The (11-20) surface plane of SnGe2SeTe2 in P3m1, No. 156 (8.5 Å thick film) was studied in LDA+SOC, where its ionization potential equals 4.99 eV. Within WC, the (11-20) surface plane of ordered InP0.5As0.5 in P3m1, No. 156 (6.4 Å thick film) is found to have an ionization potential of 5.29 eV. Within HSE06@PBE, the (100) surface plane of ordered Sn0.5Si0.5O2 in P-421m, No. 113 (4.5 Å thick film) is found to have an ionization potential of 9.30 eV. Within DFT-PBEsol, the (001) surface plane of Zr2N2O in Pnma, No. 62 (4.2 Å thick film) is found to have an ionization potential of 4.33 eV. Within DFT-PBEsol, the (10-10) surface plane of zinc monoxide (ZnO) (11.2 Å thick film) is found to have an ionization potential of 5.85 eV. In the lab, the (10-10) surface of ZnO (P63mc) shows an ionisation energy of 7.82 eV ((10-10) face). Within DFT-HSE06, the (001) surface plane of rutile titanium(IV) oxide (7.4 Å thick film) is found to have an ionization potential of 6.64 eV. When it is measured, the ionisation energy is 7.57 eV (single crystal, (001) face, UPS work function plus XPS valence-band edge). Within HSEsol, the (11-20) surface plane of ordered In0.5Ga0.5Sb in P3m1, No. 156 (4.5 Å thick film) is found to have an ionization potential of 5.51 eV. The (100) surface plane of Ruddlesden–Popper KLaTiO4 (9.5 Å thick film) was studied in DFT-r2SCAN, where its ionization potential equals 4.68 eV.